InBN$_{2}$ [P$\bar{4}$m2, #115] | PBEsol | volume per atom 9.9 Å³/atom
rock salt MgS | PBEsol | volume per atom 17.4 Å³/atom; vs experimental value: volume = 17.61 Å³/atom (diffraction)
ordered Ti$_{0.5}$Hf$_{0.5}$C [P4/mmm, #123] | revTPSS | volume per atom 11.3 Å³/atom
O3-LiCoO₂ | PBE | volume per atom 8.3 Å³/atom; vs experimental value: volume = 8.04 Å³/atom (298 K, diffraction)
ordered Sc$_{0.5}$Ga$_{0.5}$YN$_{2}$ [R$\bar{3}$m, #166] | PBEsol | volume per atom 12.3 Å³/atom
MgZn$_{2}$O$_{3}$ (magnesium zinc oxide) [I$\bar{4}$m2, #119], (100) plane strained biaxially by +1% | LDA | volume per atom 11.7 Å³/atom
Ir$_{3}$Si (iridium silicide) [Pm$\bar{3}$m, #221] | PBEsol | volume per atom 13.6 Å³/atom
intermetallic Pt$_{3}$Cu [P$\bar{6}$m2, #187] | PET-OMAD-S (machine-learned potential) | volume per atom 14.3 Å³/atom
MgGeN$_{2}$ [P3m1, #156], (0001) plane strained biaxially by -1.5% | PBE+D3 | volume per atom 11.9 Å³/atom
TiTa2 [Cmcm] | LDA | volume per atom 16.7 Å³/atom
rock-salt BaTe [Fm-3m], +0.75% uniaxial strain along [001] | PET-MAD-S 1.6 (machine-learned potential) | volume per atom 43.9 Å³/atom; vs experimental value: unstrained BaTe (Fm-3m): volume = 42.62 Å³/atom (diffraction)
zinc blende BP [F$\bar{4}$3m, #216] | SevenNet-l3i5 (machine-learned potential) | volume per atom 11.7 Å³/atom; vs experimental value: volume = 11.77 Å³/atom (diffraction)
intermetallic RhPtAl$_{2}$ [P4/mmm, #123] | r²SCAN | volume per atom 13.8 Å³/atom
LaScO$_{3}$ (lanthanum scandium oxide) [P$\bar{6}$m2, #187] | PBEsol | volume per atom 18.3 Å³/atom; vs experimental value: LaScO3 (Pnma): volume = 13.31 Å³/atom (diffraction)
Rb2Sb2Al2O7 [P-3m1] | PET-OMat-S+D3(BJ) (machine-learned potential) | volume per atom 18.3 Å³/atom
NaYS2 [R-3m], at 2 GPa | PET-OMAD-S (machine-learned potential) | volume per atom 21.3 Å³/atom; vs experimental value: NaYS2 (R-3m) at ambient pressure: volume = 22.49 Å³/atom (302 K, diffraction)
BeCuS$_{2}$ (beryllium copper sulfide) [P$\bar{4}$m2, #115] | PET-OMat-S (machine-learned potential) | volume per atom 16.0 Å³/atom
rock salt NaF [Fm$\bar{3}$m, #225], +2% axial strain in the [111] direction | PBE | volume per atom 13.1 Å³/atom; vs experimental value: unstrained NaF (Fm-3m): volume = 12.44 Å³/atom (303 K, diffraction)
marcasite-type RuSb$_{2}$ [Pnnm, #58] | PBEsol | volume per atom 21.0 Å³/atom; vs experimental value: volume = 21.05 Å³/atom (diffraction)
zinc blende GaSb, at a pressure of 8 GPa | PBE+D3(BJ) | volume per atom 25.6 Å³/atom
zinc-blende GaAs [F-43m] | PBE+D3 | volume per atom 23.2 Å³/atom; vs experimental value: volume = 22.59 Å³/atom (diffraction)
AuIn2 [Fm-3m], +1% uniaxial strain along [001] | SevenNet-0 (machine-learned potential) | volume per atom 25.0 Å³/atom; vs experimental value: unstrained AuIn2 (Fm-3m): volume = 22.91 Å³/atom (diffraction)
sphalerite (ZnS), -2.4% axial strain in the [111] direction | PW91 | volume per atom 19.9 Å³/atom; vs experimental value: unstrained ZnS (F-43m): volume = 19.84 Å³/atom (diffraction)
LiInO2 [I41/amd] | PET-OMAD-S (machine-learned potential) | volume per atom 10.9 Å³/atom